crystal & space group & system & theory & remark & result & measured \\
\hline
Ag$_{2}$CdSiTe$_{4}$ & I$\bar{4}$2m, tetragonal & temperature: 300 & Boltzmann equation in PET-MAD, on a structure that the potential relaxed and DFT didn't & - & MLIP-BTE ⟨κ$_{lat}$⟩ at 300 K 1.37 W/(m K); largest eigenvalue of the κ$_{l}$ tensor at 300 K (MLIP + BTE) 1.40 W/(m K); min. principal κ$_{L}$ (300 K, BTE, MLIP) 1.31 W/(m K); lattice thermal conductivity anisotropy ratio κ$_{max}$/κ$_{min}$ at 300 K (BTE, machine-learned potential) 1.07; Tr(κ$_{L}$)/3 of the isotope-pure crystal at 300 K from the phonon Boltzmann equation with an ML interatomic potential 1.39 W/(m K); average phonon linewidth-to-frequency ratio at 300 K from the Boltzmann transport equation with a machine-learned interatomic potential 3.82 % & - \\
RbSb$_{3}$Sn$_{3}$ & Pnma, orthorhombic & temperature: 300 & Boltzmann equation in PET-MAD, on a structure that the potential relaxed and DFT didn't & - & MLIP-BTE ⟨κ$_{lat}$⟩ at 300 K 0.87 W/(m K); largest eigenvalue of the κ$_{l}$ tensor at 300 K (MLIP + BTE) 1.79 W/(m K); min. principal κ$_{L}$ (300 K, BTE, MLIP) 0.33 W/(m K); lattice thermal conductivity anisotropy ratio κ$_{max}$/κ$_{min}$ at 300 K (BTE, machine-learned potential) 5.39; Tr(κ$_{L}$)/3 of the isotope-pure crystal at 300 K from the phonon Boltzmann equation with an ML interatomic potential 0.88 W/(m K); average phonon linewidth-to-frequency ratio at 300 K from the Boltzmann transport equation with a machine-learned interatomic potential 1.66 % & - \\
MoF4 & Fdd2 & temperature: 300 & Boltzmann equation in PET-OMat, on a structure that the potential relaxed and DFT didn't & - & MLIP-BTE ⟨κ$_{lat}$⟩ at 300 K 2.92 W/(m K); largest eigenvalue of the κ$_{l}$ tensor at 300 K (MLIP + BTE) 3.62 W/(m K); min. principal κ$_{L}$ (300 K, BTE, MLIP) 1.55 W/(m K); lattice thermal conductivity anisotropy ratio κ$_{max}$/κ$_{min}$ at 300 K (BTE, machine-learned potential) 2.34; Tr(κ$_{L}$)/3 of the isotope-pure crystal at 300 K from the phonon Boltzmann equation with an ML interatomic potential 2.93 W/(m K); average phonon linewidth-to-frequency ratio at 300 K from the Boltzmann transport equation with a machine-learned interatomic potential 3.47 % & - \\
Cs3GaS3 & C2/m & temperature: 300 & Boltzmann equation in PET-MAD, on a structure that the potential relaxed and DFT didn't & - & MLIP-BTE ⟨κ$_{lat}$⟩ at 300 K 0.54 W/(m K); largest eigenvalue of the κ$_{l}$ tensor at 300 K (MLIP + BTE) 0.65 W/(m K); min. principal κ$_{L}$ (300 K, BTE, MLIP) 0.42 W/(m K); lattice thermal conductivity anisotropy ratio κ$_{max}$/κ$_{min}$ at 300 K (BTE, machine-learned potential) 1.55; Tr(κ$_{L}$)/3 of the isotope-pure crystal at 300 K from the phonon Boltzmann equation with an ML interatomic potential 0.54 W/(m K); average phonon linewidth-to-frequency ratio at 300 K from the Boltzmann transport equation with a machine-learned interatomic potential 5.55 % & - \\
Bi$_{3}$O$_{7}$Sb & P$\bar{1}$, triclinic & temperature: 300 & Boltzmann equation in PET-MAD, on a structure that the potential relaxed and DFT didn't & - & MLIP-BTE ⟨κ$_{lat}$⟩ at 300 K 1.33 W/(m K); largest eigenvalue of the κ$_{l}$ tensor at 300 K (MLIP + BTE) 1.77 W/(m K); min. principal κ$_{L}$ (300 K, BTE, MLIP) 0.91 W/(m K); lattice thermal conductivity anisotropy ratio κ$_{max}$/κ$_{min}$ at 300 K (BTE, machine-learned potential) 1.95; Tr(κ$_{L}$)/3 of the isotope-pure crystal at 300 K from the phonon Boltzmann equation with an ML interatomic potential 1.33 W/(m K); average phonon linewidth-to-frequency ratio at 300 K from the Boltzmann transport equation with a machine-learned interatomic potential 5.42 % & - \\
Na$_{4}$O$_{5}$W & P2$_{1}$/c, monoclinic & temperature: 300 & Boltzmann equation in PET-MAD, on a structure that the potential relaxed and DFT didn't & - & MLIP-BTE ⟨κ$_{lat}$⟩ at 300 K 2.37 W/(m K); largest eigenvalue of the κ$_{l}$ tensor at 300 K (MLIP + BTE) 2.64 W/(m K); min. principal κ$_{L}$ (300 K, BTE, MLIP) 2.03 W/(m K); lattice thermal conductivity anisotropy ratio κ$_{max}$/κ$_{min}$ at 300 K (BTE, machine-learned potential) 1.30; Tr(κ$_{L}$)/3 of the isotope-pure crystal at 300 K from the phonon Boltzmann equation with an ML interatomic potential 2.37 W/(m K); average phonon linewidth-to-frequency ratio at 300 K from the Boltzmann transport equation with a machine-learned interatomic potential 3.53 % & - \\
KTl6In7S14 & R-3 & temperature: 300 & Boltzmann equation in PET-MAD, on a structure that the potential relaxed and DFT didn't & - & MLIP-BTE ⟨κ$_{lat}$⟩ at 300 K 0.89 W/(m K); largest eigenvalue of the κ$_{l}$ tensor at 300 K (MLIP + BTE) 0.98 W/(m K); min. principal κ$_{L}$ (300 K, BTE, MLIP) 0.72 W/(m K); lattice thermal conductivity anisotropy ratio κ$_{max}$/κ$_{min}$ at 300 K (BTE, machine-learned potential) 1.36; Tr(κ$_{L}$)/3 of the isotope-pure crystal at 300 K from the phonon Boltzmann equation with an ML interatomic potential 0.89 W/(m K); average phonon linewidth-to-frequency ratio at 300 K from the Boltzmann transport equation with a machine-learned interatomic potential 6.71 % & - \\
Ca2YMg2ON3 & R3m & temperature: 300, grain: 20 & Boltzmann equation in PET-MAD, on a structure that the potential relaxed and DFT didn't & - & MLIP-BTE ⟨κ$_{lat}$⟩ at 300 K 7.65 W/(m K); largest eigenvalue of the κ$_{l}$ tensor at 300 K (MLIP + BTE) 9.30 W/(m K); min. principal κ$_{L}$ (300 K, BTE, MLIP) 4.34 W/(m K); lattice thermal conductivity anisotropy ratio κ$_{max}$/κ$_{min}$ at 300 K (BTE, machine-learned potential) 2.14; Tr(κ$_{L}$)/3 of the isotope-pure crystal at 300 K from the phonon Boltzmann equation with an ML interatomic potential 7.77 W/(m K); average phonon linewidth-to-frequency ratio at 300 K from the Boltzmann transport equation with a machine-learned interatomic potential 1.82 % & - \\
AsFeGeO$_{6}$ & P312, trigonal & temperature: 300 & Boltzmann equation in PET-OMat, on a structure that the potential relaxed and DFT didn't & - & MLIP-BTE ⟨κ$_{lat}$⟩ at 300 K 12.54 W/(m K); largest eigenvalue of the κ$_{l}$ tensor at 300 K (MLIP + BTE) 13.37 W/(m K); min. principal κ$_{L}$ (300 K, BTE, MLIP) 10.89 W/(m K); lattice thermal conductivity anisotropy ratio κ$_{max}$/κ$_{min}$ at 300 K (BTE, machine-learned potential) 1.23; Tr(κ$_{L}$)/3 of the isotope-pure crystal at 300 K from the phonon Boltzmann equation with an ML interatomic potential 12.69 W/(m K); average phonon linewidth-to-frequency ratio at 300 K from the Boltzmann transport equation with a machine-learned interatomic potential 1.27 % & - \\
cadmium diphosphide & I4$_{1}$22, tetragonal & temperature: 300 & Boltzmann equation in PET-MAD, on a structure that the potential relaxed and DFT didn't & - & MLIP-BTE ⟨κ$_{lat}$⟩ at 300 K 4.83 W/(m K); largest eigenvalue of the κ$_{l}$ tensor at 300 K (MLIP + BTE) 6.53 W/(m K); min. principal κ$_{L}$ (300 K, BTE, MLIP) 3.98 W/(m K); lattice thermal conductivity anisotropy ratio κ$_{max}$/κ$_{min}$ at 300 K (BTE, machine-learned potential) 1.64; Tr(κ$_{L}$)/3 of the isotope-pure crystal at 300 K from the phonon Boltzmann equation with an ML interatomic potential 4.91 W/(m K); average phonon linewidth-to-frequency ratio at 300 K from the Boltzmann transport equation with a machine-learned interatomic potential 1.94 % & CdP2 (P43212): thermal conductivity = 15 W/(m K) (single crystal, 300 K) \\
Mg$_{4}$Mo$_{3}$O$_{16}$W$_{3}$ & P3m1, trigonal & temperature: 300 & Boltzmann equation in PET-MAD, on a structure that the potential relaxed and DFT didn't & - & MLIP-BTE ⟨κ$_{lat}$⟩ at 300 K 14.20 W/(m K); largest eigenvalue of the κ$_{l}$ tensor at 300 K (MLIP + BTE) 17.83 W/(m K); min. principal κ$_{L}$ (300 K, BTE, MLIP) 6.95 W/(m K); lattice thermal conductivity anisotropy ratio κ$_{max}$/κ$_{min}$ at 300 K (BTE, machine-learned potential) 2.56; Tr(κ$_{L}$)/3 of the isotope-pure crystal at 300 K from the phonon Boltzmann equation with an ML interatomic potential 14.56 W/(m K); average phonon linewidth-to-frequency ratio at 300 K from the Boltzmann transport equation with a machine-learned interatomic potential 0.89 % & - \\
B$_{2}$Ni$_{3}$O$_{6}$ & Pnnm, orthorhombic & temperature: 300 & Boltzmann equation in PET-OMat, on a structure that the potential relaxed and DFT didn't & - & MLIP-BTE ⟨κ$_{lat}$⟩ at 300 K 9.36 W/(m K); largest eigenvalue of the κ$_{l}$ tensor at 300 K (MLIP + BTE) 9.98 W/(m K); min. principal κ$_{L}$ (300 K, BTE, MLIP) 8.96 W/(m K); lattice thermal conductivity anisotropy ratio κ$_{max}$/κ$_{min}$ at 300 K (BTE, machine-learned potential) 1.11; Tr(κ$_{L}$)/3 of the isotope-pure crystal at 300 K from the phonon Boltzmann equation with an ML interatomic potential 9.59 W/(m K); average phonon linewidth-to-frequency ratio at 300 K from the Boltzmann transport equation with a machine-learned interatomic potential 1.46 % & - \\
As$_{8}$Ba$_{3}$Ce$_{3}$KPa & R$\bar{3}$m, rhombohedral & temperature: 300 & Boltzmann equation in PET-OMat, on a structure that the potential relaxed and DFT didn't & - & MLIP-BTE ⟨κ$_{lat}$⟩ at 300 K 3.47 W/(m K); largest eigenvalue of the κ$_{l}$ tensor at 300 K (MLIP + BTE) 4.13 W/(m K); min. principal κ$_{L}$ (300 K, BTE, MLIP) 3.15 W/(m K); lattice thermal conductivity anisotropy ratio κ$_{max}$/κ$_{min}$ at 300 K (BTE, machine-learned potential) 1.31; Tr(κ$_{L}$)/3 of the isotope-pure crystal at 300 K from the phonon Boltzmann equation with an ML interatomic potential 3.49 W/(m K); average phonon linewidth-to-frequency ratio at 300 K from the Boltzmann transport equation with a machine-learned interatomic potential 0.85 % & - \\
Ge$_{2}$O$_{6}$Ti & P$\bar{3}$1m, trigonal & temperature: 300 & Boltzmann equation in PET-MAD, on a structure that the potential relaxed and DFT didn't & - & MLIP-BTE ⟨κ$_{lat}$⟩ at 300 K 11.71 W/(m K); largest eigenvalue of the κ$_{l}$ tensor at 300 K (MLIP + BTE) 11.87 W/(m K); min. principal κ$_{L}$ (300 K, BTE, MLIP) 11.39 W/(m K); lattice thermal conductivity anisotropy ratio κ$_{max}$/κ$_{min}$ at 300 K (BTE, machine-learned potential) 1.04; Tr(κ$_{L}$)/3 of the isotope-pure crystal at 300 K from the phonon Boltzmann equation with an ML interatomic potential 11.94 W/(m K); average phonon linewidth-to-frequency ratio at 300 K from the Boltzmann transport equation with a machine-learned interatomic potential 1.69 % & - \\
In$_{4}$Nb$_{4}$Ru$_{7}$Zn & P$\bar{4}$3m, cubic & temperature: 300 & Boltzmann equation in PET-MAD, on a structure that the potential relaxed and DFT didn't & - & MLIP-BTE ⟨κ$_{lat}$⟩ at 300 K 5.91 W/(m K); largest eigenvalue of the κ$_{l}$ tensor at 300 K (MLIP + BTE) 5.91 W/(m K); min. principal κ$_{L}$ (300 K, BTE, MLIP) 5.91 W/(m K); lattice thermal conductivity anisotropy ratio κ$_{max}$/κ$_{min}$ at 300 K (BTE, machine-learned potential) 1.00; Tr(κ$_{L}$)/3 of the isotope-pure crystal at 300 K from the phonon Boltzmann equation with an ML interatomic potential 6.06 W/(m K); average phonon linewidth-to-frequency ratio at 300 K from the Boltzmann transport equation with a machine-learned interatomic potential 0.83 % & - \\
Mg$_{3}$NiO$_{4}$ & Pm$\bar{3}$m, cubic & temperature: 300 & Boltzmann equation in PET-OMat, on a structure that the potential relaxed and DFT didn't & - & MLIP-BTE ⟨κ$_{lat}$⟩ at 300 K 26.98 W/(m K); largest eigenvalue of the κ$_{l}$ tensor at 300 K (MLIP + BTE) 26.98 W/(m K); min. principal κ$_{L}$ (300 K, BTE, MLIP) 26.98 W/(m K); lattice thermal conductivity anisotropy ratio κ$_{max}$/κ$_{min}$ at 300 K (BTE, machine-learned potential) 1.00; Tr(κ$_{L}$)/3 of the isotope-pure crystal at 300 K from the phonon Boltzmann equation with an ML interatomic potential 28.18 W/(m K); average phonon linewidth-to-frequency ratio at 300 K from the Boltzmann transport equation with a machine-learned interatomic potential 1.22 % & - \\
As$_{2}$GaGe$_{3}$K & R3m, rhombohedral & temperature: 300 & Boltzmann equation in PET-MAD, on a structure that the potential relaxed and DFT didn't & - & MLIP-BTE ⟨κ$_{lat}$⟩ at 300 K 5.15 W/(m K); largest eigenvalue of the κ$_{l}$ tensor at 300 K (MLIP + BTE) 6.71 W/(m K); min. principal κ$_{L}$ (300 K, BTE, MLIP) 2.04 W/(m K); lattice thermal conductivity anisotropy ratio κ$_{max}$/κ$_{min}$ at 300 K (BTE, machine-learned potential) 3.30; Tr(κ$_{L}$)/3 of the isotope-pure crystal at 300 K from the phonon Boltzmann equation with an ML interatomic potential 5.29 W/(m K); average phonon linewidth-to-frequency ratio at 300 K from the Boltzmann transport equation with a machine-learned interatomic potential 1.05 % & - \\
Mg3Cd2ZnAs4 & Pbca & temperature: 300 & Boltzmann equation in PET-MAD, on a structure that the potential relaxed and DFT didn't & - & MLIP-BTE ⟨κ$_{lat}$⟩ at 300 K 0.79 W/(m K); largest eigenvalue of the κ$_{l}$ tensor at 300 K (MLIP + BTE) 0.84 W/(m K); min. principal κ$_{L}$ (300 K, BTE, MLIP) 0.74 W/(m K); lattice thermal conductivity anisotropy ratio κ$_{max}$/κ$_{min}$ at 300 K (BTE, machine-learned potential) 1.14; Tr(κ$_{L}$)/3 of the isotope-pure crystal at 300 K from the phonon Boltzmann equation with an ML interatomic potential 0.79 W/(m K); average phonon linewidth-to-frequency ratio at 300 K from the Boltzmann transport equation with a machine-learned interatomic potential 4.68 % & - \\
F$_{6}$Mg$_{2}$Mn & P4$_{2}$/mnm, tetragonal & temperature: 300 & Boltzmann equation in PET-OMat, on a structure that the potential relaxed and DFT didn't & without scattering by spins & MLIP-BTE ⟨κ$_{lat}$⟩ at 300 K 7.74 W/(m K); largest eigenvalue of the κ$_{l}$ tensor at 300 K (MLIP + BTE) 8.07 W/(m K); min. principal κ$_{L}$ (300 K, BTE, MLIP) 7.57 W/(m K); lattice thermal conductivity anisotropy ratio κ$_{max}$/κ$_{min}$ at 300 K (BTE, machine-learned potential) 1.07; Tr(κ$_{L}$)/3 of the isotope-pure crystal at 300 K from the phonon Boltzmann equation with an ML interatomic potential 7.77 W/(m K); a-axis lattice thermal conductivity at 300 K (BTE, machine-learned potential) 7.57 W/(m K) & - \\
Be$_{4}$PoTe$_{3}$ & R3m, rhombohedral & temperature: 300 & Boltzmann equation in PET-MAD, on a structure that the potential relaxed and DFT didn't & - & MLIP-BTE ⟨κ$_{lat}$⟩ at 300 K 36.29 W/(m K); largest eigenvalue of the κ$_{l}$ tensor at 300 K (MLIP + BTE) 43.60 W/(m K); min. principal κ$_{L}$ (300 K, BTE, MLIP) 21.68 W/(m K); lattice thermal conductivity anisotropy ratio κ$_{max}$/κ$_{min}$ at 300 K (BTE, machine-learned potential) 2.01; Tr(κ$_{L}$)/3 of the isotope-pure crystal at 300 K from the phonon Boltzmann equation with an ML interatomic potential 46.94 W/(m K); average phonon linewidth-to-frequency ratio at 300 K from the Boltzmann transport equation with a machine-learned interatomic potential 0.38 % & - \\
Cl$_{7}$Li$_{4}$Sc & F$\bar{4}$3m, cubic & temperature: 300 & Boltzmann equation in PET-MAD, on a structure that the potential relaxed and DFT didn't & - & MLIP-BTE ⟨κ$_{lat}$⟩ at 300 K 1.85 W/(m K); largest eigenvalue of the κ$_{l}$ tensor at 300 K (MLIP + BTE) 1.85 W/(m K); min. principal κ$_{L}$ (300 K, BTE, MLIP) 1.85 W/(m K); lattice thermal conductivity anisotropy ratio κ$_{max}$/κ$_{min}$ at 300 K (BTE, machine-learned potential) 1.00; Tr(κ$_{L}$)/3 of the isotope-pure crystal at 300 K from the phonon Boltzmann equation with an ML interatomic potential 1.87 W/(m K); average phonon linewidth-to-frequency ratio at 300 K from the Boltzmann transport equation with a machine-learned interatomic potential 4.80 % & - \\
Cu$_{6}$Se$_{4}$TaTe$_{4}$V & F$\bar{4}$3m, cubic & temperature: 300 & Boltzmann equation in PET-MAD, on a structure that the potential relaxed and DFT didn't & - & MLIP-BTE ⟨κ$_{lat}$⟩ at 300 K 5.22 W/(m K); largest eigenvalue of the κ$_{l}$ tensor at 300 K (MLIP + BTE) 5.22 W/(m K); min. principal κ$_{L}$ (300 K, BTE, MLIP) 5.22 W/(m K); lattice thermal conductivity anisotropy ratio κ$_{max}$/κ$_{min}$ at 300 K (BTE, machine-learned potential) 1.00; Tr(κ$_{L}$)/3 of the isotope-pure crystal at 300 K from the phonon Boltzmann equation with an ML interatomic potential 5.29 W/(m K); average phonon linewidth-to-frequency ratio at 300 K from the Boltzmann transport equation with a machine-learned interatomic potential 1.80 % & - \\
K3Ag3Ba3P4Se16 & I213 & temperature: 300 & Boltzmann equation in PET-MAD, on a structure that the potential relaxed and DFT didn't & - & MLIP-BTE ⟨κ$_{lat}$⟩ at 300 K 0.44 W/(m K); largest eigenvalue of the κ$_{l}$ tensor at 300 K (MLIP + BTE) 0.44 W/(m K); min. principal κ$_{L}$ (300 K, BTE, MLIP) 0.44 W/(m K); lattice thermal conductivity anisotropy ratio κ$_{max}$/κ$_{min}$ at 300 K (BTE, machine-learned potential) 1.00; Tr(κ$_{L}$)/3 of the isotope-pure crystal at 300 K from the phonon Boltzmann equation with an ML interatomic potential 0.44 W/(m K); average phonon linewidth-to-frequency ratio at 300 K from the Boltzmann transport equation with a machine-learned interatomic potential 6.19 % & - \\
zinc tin nitride & P$\bar{4}$m2, tetragonal & temperature: 300, grain: 20 & Boltzmann equation in PET-MAD, on a structure that the potential relaxed and DFT didn't & - & MLIP-BTE ⟨κ$_{lat}$⟩ at 300 K 62.27 W/(m K); largest eigenvalue of the κ$_{l}$ tensor at 300 K (MLIP + BTE) 66.19 W/(m K); min. principal κ$_{L}$ (300 K, BTE, MLIP) 54.44 W/(m K); lattice thermal conductivity anisotropy ratio κ$_{max}$/κ$_{min}$ at 300 K (BTE, machine-learned potential) 1.22; Tr(κ$_{L}$)/3 of the isotope-pure crystal at 300 K from the phonon Boltzmann equation with an ML interatomic potential 74.21 W/(m K); average phonon linewidth-to-frequency ratio at 300 K from the Boltzmann transport equation with a machine-learned interatomic potential 0.40 % & - \\
Ba5Ta4O15 & P-3m1 & temperature: 300 & Boltzmann equation in PET-MAD, on a structure that the potential relaxed and DFT didn't & - & MLIP-BTE ⟨κ$_{lat}$⟩ at 300 K 3.62 W/(m K); largest eigenvalue of the κ$_{l}$ tensor at 300 K (MLIP + BTE) 4.12 W/(m K); min. principal κ$_{L}$ (300 K, BTE, MLIP) 2.62 W/(m K); lattice thermal conductivity anisotropy ratio κ$_{max}$/κ$_{min}$ at 300 K (BTE, machine-learned potential) 1.57; Tr(κ$_{L}$)/3 of the isotope-pure crystal at 300 K from the phonon Boltzmann equation with an ML interatomic potential 3.69 W/(m K); average phonon linewidth-to-frequency ratio at 300 K from the Boltzmann transport equation with a machine-learned interatomic potential 1.92 % & - \\
GaGe$_{4}$Os$_{2}$Re & Pnn2, orthorhombic & temperature: 300 & Boltzmann equation in PET-MAD, on a structure that the potential relaxed and DFT didn't & - & MLIP-BTE ⟨κ$_{lat}$⟩ at 300 K 1.56 W/(m K); min. principal κ$_{L}$ (300 K, BTE, MLIP) 1.25 W/(m K); lattice thermal conductivity anisotropy ratio κ$_{max}$/κ$_{min}$ at 300 K (BTE, machine-learned potential) 1.42; Tr(κ$_{L}$)/3 of the isotope-pure crystal at 300 K from the phonon Boltzmann equation with an ML interatomic potential 1.57 W/(m K); average phonon linewidth-to-frequency ratio at 300 K from the Boltzmann transport equation with a machine-learned interatomic potential 2.68 %; relative coherence contribution to the lattice thermal conductivity at 300 K (BTE, machine-learned potential) 30.26 % & - \\
LiScSn3O8 & P63mc & temperature: 300 & Boltzmann equation in PET-MAD, on a structure that the potential relaxed and DFT didn't & - & MLIP-BTE ⟨κ$_{lat}$⟩ at 300 K 13.35 W/(m K); largest eigenvalue of the κ$_{l}$ tensor at 300 K (MLIP + BTE) 15.27 W/(m K); min. principal κ$_{L}$ (300 K, BTE, MLIP) 9.52 W/(m K); lattice thermal conductivity anisotropy ratio κ$_{max}$/κ$_{min}$ at 300 K (BTE, machine-learned potential) 1.60; Tr(κ$_{L}$)/3 of the isotope-pure crystal at 300 K from the phonon Boltzmann equation with an ML interatomic potential 13.76 W/(m K); average phonon linewidth-to-frequency ratio at 300 K from the Boltzmann transport equation with a machine-learned interatomic potential 1.06 % & - \\
B$_{4}$Cs$_{6}$LuO$_{12}$Sc & P1, triclinic & temperature: 300 & Boltzmann equation in PET-MAD, on a structure that the potential relaxed and DFT didn't & - & MLIP-BTE ⟨κ$_{lat}$⟩ at 300 K 0.47 W/(m K); largest eigenvalue of the κ$_{l}$ tensor at 300 K (MLIP + BTE) 0.57 W/(m K); min. principal κ$_{L}$ (300 K, BTE, MLIP) 0.34 W/(m K); lattice thermal conductivity anisotropy ratio κ$_{max}$/κ$_{min}$ at 300 K (BTE, machine-learned potential) 1.69; Tr(κ$_{L}$)/3 of the isotope-pure crystal at 300 K from the phonon Boltzmann equation with an ML interatomic potential 0.47 W/(m K); average phonon linewidth-to-frequency ratio at 300 K from the Boltzmann transport equation with a machine-learned interatomic potential 6.65 % & - \\
kyanite (Al$_{2}$O$_{5}$Si) & - & temperature: 300 & Boltzmann equation in PET-MAD, on a structure that the potential relaxed and DFT didn't & - & MLIP-BTE ⟨κ$_{lat}$⟩ at 300 K 21.16 W/(m K); largest eigenvalue of the κ$_{l}$ tensor at 300 K (MLIP + BTE) 23.71 W/(m K); min. principal κ$_{L}$ (300 K, BTE, MLIP) 19.34 W/(m K); lattice thermal conductivity anisotropy ratio κ$_{max}$/κ$_{min}$ at 300 K (BTE, machine-learned potential) 1.23; Tr(κ$_{L}$)/3 of the isotope-pure crystal at 300 K from the phonon Boltzmann equation with an ML interatomic potential 21.19 W/(m K); average phonon linewidth-to-frequency ratio at 300 K from the Boltzmann transport equation with a machine-learned interatomic potential 0.81 % & thermal conductivity = 14.2 W/(m K) (kyanite, polycrystal, 298 K) \\
BaCoNa$_{2}$O$_{4}$ & I$\bar{4}$2m, tetragonal & temperature: 300 & Boltzmann equation in PET-OMat, on a structure that the potential relaxed and DFT didn't & - & MLIP-BTE ⟨κ$_{lat}$⟩ at 300 K 1.46 W/(m K); largest eigenvalue of the κ$_{l}$ tensor at 300 K (MLIP + BTE) 1.64 W/(m K); min. principal κ$_{L}$ (300 K, BTE, MLIP) 1.10 W/(m K); lattice thermal conductivity anisotropy ratio κ$_{max}$/κ$_{min}$ at 300 K (BTE, machine-learned potential) 1.49; Tr(κ$_{L}$)/3 of the isotope-pure crystal at 300 K from the phonon Boltzmann equation with an ML interatomic potential 1.46 W/(m K); average phonon linewidth-to-frequency ratio at 300 K from the Boltzmann transport equation with a machine-learned interatomic potential 6.50 % & - \\
cadmium sulphide & F$\bar{4}$3m, cubic & temperature: 300 & Boltzmann equation in PET-MAD, on a structure that the potential relaxed and DFT didn't & - & MLIP-BTE ⟨κ$_{lat}$⟩ at 300 K 14.02 W/(m K); largest eigenvalue of the κ$_{l}$ tensor at 300 K (MLIP + BTE) 14.02 W/(m K); min. principal κ$_{L}$ (300 K, BTE, MLIP) 14.02 W/(m K); lattice thermal conductivity anisotropy ratio κ$_{max}$/κ$_{min}$ at 300 K (BTE, machine-learned potential) 1.00; Tr(κ$_{L}$)/3 of the isotope-pure crystal at 300 K from the phonon Boltzmann equation with an ML interatomic potential 14.75 W/(m K); average phonon linewidth-to-frequency ratio at 300 K from the Boltzmann transport equation with a machine-learned interatomic potential 1.03 % & CdS (P63mc): thermal conductivity = 20 W/(m K) (283 K, handbook value) \\
NiPd4O5 & C2/c & temperature: 300 & Boltzmann equation in PET-OMat, on a structure that the potential relaxed and DFT didn't & - & MLIP-BTE ⟨κ$_{lat}$⟩ at 300 K 39.27 W/(m K); largest eigenvalue of the κ$_{l}$ tensor at 300 K (MLIP + BTE) 46.31 W/(m K); min. principal κ$_{L}$ (300 K, BTE, MLIP) 33.28 W/(m K); lattice thermal conductivity anisotropy ratio κ$_{max}$/κ$_{min}$ at 300 K (BTE, machine-learned potential) 1.39; Tr(κ$_{L}$)/3 of the isotope-pure crystal at 300 K from the phonon Boltzmann equation with an ML interatomic potential 42.95 W/(m K); average phonon linewidth-to-frequency ratio at 300 K from the Boltzmann transport equation with a machine-learned interatomic potential 0.48 % & - \\